{"formula": "Na₂Zn₃Se₄O₁₂", "sg": "No. 15", "xc": "revTPSS", "cell length a [Å]": 12.361, "cell length b [Å]": 6.751, "lattice constant c [Å]": 14.630, "lattice parameter β [°]": 89.87}
{"formula": "Sn₅Ba", "sg": "No. 191", "observed": "a = 5.37, c = 7.097 Å (hexagonal, single crystal, 300 K, single-crystal X-ray diffraction)", "xc": "r²SCANh", "cell length a [Å]": 5.342, "lattice constant c [Å]": 7.268}
{"formula": "orthorhombic W₃Al₂O₁₂", "xc": "revTPSS", "cell length a [Å]": 12.766, "cell length b [Å]": 9.134, "lattice constant c [Å]": 9.227}
{"formula": "c-Zr₃N₄", "sg": "No. 220", "observed": "a = 6.74 Å (powder)", "xc": "r²SCAN-L", "cell length a [Å]": 6.775}
{"formula": "zinc-blende CuCl", "sg": "No. 216", "observed": "a = 5.42 Å (ZnS type)", "xc": "DFT (LDA)", "cell length a [Å]": 5.208}
{"formula": "HgCs₂Cl₄", "sg": "No. 62", "observed": "a = 9.82, b = 7.607, c = 13.422 Å (orthorhombic, 300 K, powder XRD, on the paper's own axes)", "xc": "DFT (PBE)", "cell length a [Å]": 10.023, "cell length b [Å]": 7.805, "lattice constant c [Å]": 14.145}
{"formula": "rock-salt HfN", "sg": "Fm-3m", "observed": "a = 4.53 Å (cubic, 298 K)", "xc": "LAK", "cell length a [Å]": 4.558}
{"formula": "wurtzite ZnS", "sg": "No. 186", "observed": "a = 3.814, c = 6.258 Å (hexagonal)", "xc": "LAK", "cell length a [Å]": 3.853, "lattice constant c [Å]": 6.335}
{"formula": "cubic pyrochlore AgSbO₃", "observed": "a = 10.32 Å (pyrochlore type, X-ray powder diffraction)", "xc": "hybrid DFT (HSE06)", "cell length a [Å]": 10.290}
{"formula": "NiO", "sg": "No. 225", "observed": "a = 4.168 Å (face-centred cubic)", "xc": "PBE+D3", "remark": "D3 may have made this false", "cell length a [Å]": 4.170}
{"formula": "NbInO₄", "sg": "No. 13", "observed": "a = 4.836, b = 5.771, c = 5.144 Å (powder X-ray diffraction, on the paper's own axes)", "xc": "r²SCAN+D3", "cell length a [Å]": 4.849, "cell length b [Å]": 5.777, "lattice constant c [Å]": 5.141, "lattice parameter β [°]": 91.01}
{"formula": "CuSCN", "sg": "No. 61", "observed": "a = 6.662, b = 10.994, c = 7.224 Å (diffraction, on the paper's own axes)", "xc": "SCAN", "cell length a [Å]": 6.553, "cell length b [Å]": 10.934, "lattice constant c [Å]": 7.127}
{"formula": "ferberite (FeWO4)", "sg": "P2/c", "observed": "a = 4.725, b = 5.696, c = 4.95 Å (neutron powder diffraction, on the paper's own axes)", "xc": "vdW-DF-cx", "cell length a [Å]": 4.652, "cell length b [Å]": 5.665, "lattice constant c [Å]": 4.931, "lattice parameter β [°]": 89.30}
{"formula": "LaCuOTe", "sg": "P4/nmm", "observed": "a = 4.181, c = 9.344 Å", "xc": "MS2", "cell length a [Å]": 4.146, "lattice constant c [Å]": 9.247}
{"formula": "scheelite-type MoBaO₄", "sg": "No. 88", "observed": "a = 5.56 Å (powder XRD)", "xc": "rev-vdW-DF2", "cell length a [Å]": 5.605, "lattice constant c [Å]": 12.764}
{"formula": "dhcp La", "sg": "P63/mmc", "observed": "a = 3.77, c = 12.131 Å (hexagonal, ABAC stacking, 293 K)", "xc": "revPBE", "cell length a [Å]": 3.813, "lattice constant c [Å]": 12.244}
{"formula": "hexagonal MnYO₃", "sg": "No. 185", "observed": "a = 6.121, c = 11.4 Å (hexagonal, 6 K, neutron powder diffraction)", "xc": "HSE06+D3", "cell length a [Å]": 6.073, "lattice constant c [Å]": 11.350}
{"formula": "RbBO₂", "sg": "No. 167", "observed": "a = 13.157, c = 7.743 Å (293 K, diffraction)", "xc": "hybrid DFT (HSE06)", "cell length a [Å]": 13.192, "lattice constant c [Å]": 7.941}
{"formula": "Ni31Si12", "sg": "P321", "observed": "a = 6.671 Å (trigonal P321, diffraction)", "xc": "LAK", "cell length a [Å]": 6.674, "lattice constant c [Å]": 12.340}
{"formula": "B2 IrY", "observed": "a = 3.4 Å (diffraction)", "xc": "revPBE+D3", "cell length a [Å]": 3.378}
{"formula": "Na2SiO3", "sg": "Cmc21", "observed": "a = 10.43, b = 6.02, c = 4.81 Å (diffraction, on the paper's own axes)", "xc": "revPBE", "cell length a [Å]": 10.743, "cell length b [Å]": 6.234, "lattice constant c [Å]": 4.945}
{"formula": "ZrSe₃", "sg": "No. 11", "observed": "a = 5.415, b = 3.753, c = 9.473 Å (295 K, powder X-ray diffraction, on the paper's own axes)", "xc": "r²SCAN+D4", "cell length a [Å]": 5.451, "cell length b [Å]": 3.768, "lattice constant c [Å]": 9.570, "lattice parameter β [°]": 97.51}
{"formula": "vysotskite (PdS)", "sg": "No. 84", "observed": "a = 6.443, c = 6.623 Å (tetragonal)", "xc": "HSE06+D3", "cell length a [Å]": 6.363, "lattice constant c [Å]": 6.542}
{"formula": "BaSO₄", "sg": "No. 62", "observed": "a = 8.88 Å (oP24, on the paper's own axes)", "xc": "hybrid DFT (HSE06)", "cell length a [Å]": 8.909, "cell length b [Å]": 5.506, "lattice constant c [Å]": 7.196}
{"formula": "Ni2VGa", "sg": "Fm-3m", "observed": "a = 5.806 Å (diffraction)", "xc": "HSEsol", "cell length a [Å]": 5.704}
{"formula": "dolomite CaMg(CO3)2", "sg": "R-3", "observed": "a = 4.809, c = 16.02 Å (dolomite, powder XRD)", "xc": "DFT (PBEsol)", "cell length a [Å]": 4.811, "lattice constant c [Å]": 15.912}
{"formula": "zinc-blende CdS", "sg": "No. 216", "observed": "a = 5.818 Å (β (cubic))", "xc": "r²SCAN+D4", "cell length a [Å]": 5.856}
{"formula": "Sr(N3)2", "sg": "Fddd", "observed": "a = 6.12, b = 11.546, c = 11.826 Å (single crystal, single-crystal X-ray diffraction, on the paper's own axes)", "xc": "RPBE", "cell length a [Å]": 6.253, "cell length b [Å]": 11.849, "lattice constant c [Å]": 12.629}
{"formula": "ThCr2Si2-type Pd₂BaAs₂", "observed": "a = 4.489, c = 10.322 Å (ThCr2Si2-type tetragonal, single crystal, 300 K, powder X-ray diffraction)", "xc": "optB88-vdW", "cell length a [Å]": 4.526, "lattice constant c [Å]": 10.525}
{"formula": "B2 RuZr", "observed": "a = 3.253 Å (diffraction)", "xc": "DFT (r2SCAN)", "cell length a [Å]": 3.259}
{"formula": "α-quartz GeO₂", "sg": "No. 152", "observed": "a = 4.987, c = 5.652 Å (diffraction)", "xc": "PBE+D3", "cell length a [Å]": 4.993, "lattice constant c [Å]": 5.724}
{"formula": "L12 Pt₃Y", "observed": "a = 4.075 Å (ordered Cu3Au type)", "xc": "B3LYP", "cell length a [Å]": 4.163}